Task: estimate the r2SCAN+D3(BJ) result for Hf3TeSe2H3I3 in Cm.
Answer: average volume per atom 21 Å3/atom

Q: What does HISS give for Mn2InGa in P4/mmm?
A: The average volume per atom is 19 Å3/atom.

Task: estimate the DFT-HSE06 result for Mo2InC in R3m.
Answer: average volume per atom 14 Å3/atom

Task: estimate the DFT-r2SCAN result for Cs2KRuH6 in Fm-3m.
Answer: average volume per atom 18 Å3/atom

Task: estimate the DFT-r2SCAN result for InAl4P3As2 in R3m (at 4.5 GPa).
Answer: average volume per atom 21 Å3/atom

Task: estimate the DFT-PBEsol result for B20 RuGe (-0.5% uniaxial strain along [110]).
Answer: average volume per atom 14 Å3/atom

Task: estimate the DFT-PBEsol result for AgAlS2 in P3m1.
Answer: average volume per atom 18 Å3/atom
In experiments on it, the volume is 18.14 Å³/atom (diffraction).

Q: What does rVV10 give for SiP in P-3m1?
A: The average volume per atom is 21 Å3/atom.
In the lab, SiP (Cmc21) shows a volume of 20.64 Å³/atom (293 K, diffraction).

Task: estimate the PET-OMat-S+D3(BJ) (machine-learned potential) result for ZrPb2S5Se in P3m1.
Answer: average volume per atom 24 Å3/atom

Task: estimate the DFT-HSE06 result for Nb5Mo3 in P4/mmm (at 6 GPa).
Answer: average volume per atom 16 Å3/atom

Task: estimate the PET-MAD-S 1.6 (machine-learned potential) result for MoO3 in P63.
Answer: average volume per atom 12 Å3/atom
Experiment gives MoO3 (Pnma) a volume of 12.69 Å³/atom (diffraction).

Task: estimate the rVV10 result for Ti3SSe3Te2 in P3m1.
Answer: average volume per atom 24 Å3/atom

Task: estimate the DFT-r2SCAN result for Zr2Ta2Au in I4/mmm.
Answer: average volume per atom 20 Å3/atom

Task: estimate the PET-OMat-S (machine-learned potential) result for Ru6ZnSi in P4/mmm.
Answer: average volume per atom 14 Å3/atom

Q: What does r2SCAN0 give for Ir2P2TeS in P21?
A: The average volume per atom is 17 Å3/atom.

Q: What does SCAN+rVV10 give for CuAu-ordered GaAlAs2 in P-4m2 (at 2 GPa)?
A: The average volume per atom is 22 Å3/atom.